Calculated properties

SnCoMnHf (space group No. 216) | HISS | computed minimum direct energy gap 1.904 eV | modulus of rigidity (Hill average) 139.3 GPa | E_Hill 337.8 GPa | C11 371.2 GPa | C12 108.2 GPa | C44 144.7 GPa
Cu2ZnGeSe4 (copper zinc germanium selenide) (space group No. 31), -1.6% biaxial strain in the (100) plane | r²SCANh | computed minimum direct energy gap 0.884 eV [measured: unstrained Cu2ZnGeSe4 (I-4): band gap = 1.38 eV (powder, diffuse reflectance)]
Pb5ZnS2Te4 (space group Cm) | DFT-LDA | computed minimum direct energy gap 1.034 eV
Ga2AlIn5PAs7 (space group No. 6) | GW (G0W0 from HSE06) | computed minimum direct energy gap 0.874 eV
CaSrBa2Li4P4 (space group No. 12) | N12-SX | computed minimum direct energy gap 1.645 eV
PtZr2HfS8 (space group No. 10) | HSE06+D3(BJ) | computed minimum direct energy gap 1.935 eV
NbAlPb2O6 (space group No. 225) | HSE | computed minimum direct energy gap 3.760 eV | modulus of rigidity (Hill average) 98.46 GPa | E_Hill 251.8 GPa | C11 290.1 GPa | C12 139.5 GPa | C44 117.8 GPa
Nb2Li2SeTe3 (space group No. 156), at 4 GPa | r²SCAN50 | computed minimum direct energy gap 3.198 eV
alpha-nitrogen (space group No. 205), started as P213 | HSE06+D3 | computed minimum direct energy gap 9.608 eV | relative energy vs. the R-3c polymorph -1.53 meV/atom [measured: N2 (Pa-3): optical gap = 8.5 eV (film, 6 K, VUV absorption)]
TlAgCdS2 (space group P2/c), on the lattice of KAgCdS2 | DFT-LDA | computed minimum direct energy gap 1.796 eV
InNa3Cl6 (space group No. 146) | HSE | computed minimum direct energy gap 5.143 eV
magnesium metasilicate post-perovskite (space group No. 63) | DFT-LDA | computed minimum direct energy gap 5.167 eV [measured: MgSiO3 (enstatite, Pbca): band gap = 8.8 eV (300 K, normal-incidence specular reflectance)]